HSE06@PBE run on theta-aluminum oxide(100) surface, slab thickness = 11.5 Å finished: calculated bandgap energy = 6.22 eV [expt.: bulk Al2O3 (θ, C2/m): band gap = 7.4 eV]
PBEsol run on ferroelectric LN, neutral interstitial O, 40-atom cell, μ_i = μ_i(pure element) finished: E_form = 1.48 eV
PBEsol run on ordered Sn0.25Ge0.75(11-20) surface (R3m, No. 160), film thickness: 6.3 Å, termination: H finished: EA = 3.62 eV
PBE run on In2PSb (R3m), (11-20) surface, 4.4 Å film finished: ionisation energy = 5.10 eV
PBEsol run on PtGeO3 (Cc) finished: lowest zone-centre optic mode frequency (negative when imaginary) = 91.63 cm⁻¹
PBE+D3 run on NaLiGe2Si2N6 (Cm), C substituting for N (next to 2 Ge), 5.56% C finished: total spin moment per cell = 1 μB, maximum site-projected spin moment = 0.724 μB
r2SCAN run on AgCaAs (P-62m, No. 189) finished: D_calc = 5.771 g/cm³, mean nearest-neighbour distance = 2.830 Å, unit-cell edge length a = 7.204 Å, cell length c = 4.281 Å, average nearest-neighbor distance around As (CN = 9) = 2.919 Å [expt.: a = 7.204, c = 4.27 Å (diffraction)]
PBE run on ordered GaAs0.25P0.75 (P-43m, No. 215) finished: compression modulus = 72 GPa
PBEsol run on Sn3Si5 (P-43m), neutral Si vacancy (next to 1 Si and 3 Sn), 32-atom cell finished: calculated E_LUMO − E_HOMO = 0.000 eV
PBE run on Al5NP4(100) surface (Imm2, No. 44), slab thickness = 7.5 Å finished: mean nearest-neighbour distance = 2.156 Å, slab thickness between the outermost nuclei = 6.288 Å, minimum distance between any two atoms = 1.817 Å
LDA run on MgLaSi (I4_1md, No. 109) finished: mean atomic volume = 24.1 Å^3/atom
SevenNet-0+D3(BJ) (machine-learned potential) run on Bi2MnTe4 (R-3m, No. 166) finished: mean atomic volume = 30.5 Å^3/atom [expt.: volume = 31.69 Å³/atom (diffraction)]